DFT results

Zr<sub>2</sub>AuC [P6<sub>3</sub>/mmc]
functional: r2SCAN, harmonic
lowest Γ-point optical phonon frequency (r2SCAN, negative if imaginary): 38 1/cm
highest zone-centre mode frequency from r²SCAN, neglecting LO–TO splitting: 507 1/cm
ω<sub>min</sub> at cell-doubling q-points (r2SCAN, negative if imaginary): 23 1/cm
largest imaginary phonon frequency (r2SCAN, given as negative, 0 if none): 0 1/cm
highest frequency in the r²SCAN phonon dispersion: 558 1/cm
mean phonon wavenumber at the r²SCAN level: 232 1/cm

Dy3NpO8 [I4/mmm]
functional: r2SCAN, harmonic
lowest Γ-point optical phonon frequency (r2SCAN, negative if imaginary): 81 1/cm
highest zone-centre mode frequency from r²SCAN, neglecting LO–TO splitting: 656 1/cm
ω<sub>min</sub> at cell-doubling q-points (r2SCAN, negative if imaginary): 74 1/cm
largest imaginary phonon frequency (r2SCAN, given as negative, 0 if none): 0 1/cm
highest frequency in the r²SCAN phonon dispersion: 656 1/cm
mean phonon wavenumber at the r²SCAN level: 326 1/cm

ErPt [P6<sub>3</sub>/mmc]
functional: r2SCAN, harmonic
lowest Γ-point optical phonon frequency (r2SCAN, negative if imaginary): 106 1/cm
highest zone-centre mode frequency from r²SCAN, neglecting LO–TO splitting: 143 1/cm
ω<sub>min</sub> at cell-doubling q-points (r2SCAN, negative if imaginary): 46 1/cm
largest imaginary phonon frequency (r2SCAN, given as negative, 0 if none): 0 1/cm
highest frequency in the r²SCAN phonon dispersion: 160 1/cm
mean phonon wavenumber at the r²SCAN level: 102 1/cm

CsCl-type RbI [Pm-3m]
functional: r2SCAN+rVV10, harmonic
lowest Γ-point optical phonon frequency (r2SCAN, negative if imaginary): 71 1/cm
highest zone-centre mode frequency from r²SCAN, neglecting LO–TO splitting: 71 1/cm
ω<sub>min</sub> at cell-doubling q-points (r2SCAN, negative if imaginary): 39 1/cm
largest imaginary phonon frequency (r2SCAN, given as negative, 0 if none): 0 1/cm
highest frequency in the r²SCAN phonon dispersion: 103 1/cm
mean phonon wavenumber at the r²SCAN level: 61 1/cm
measured: RbI (Fm-3m): highest zone-centre phonon 76 cm⁻¹ (film, far-infrared transmission)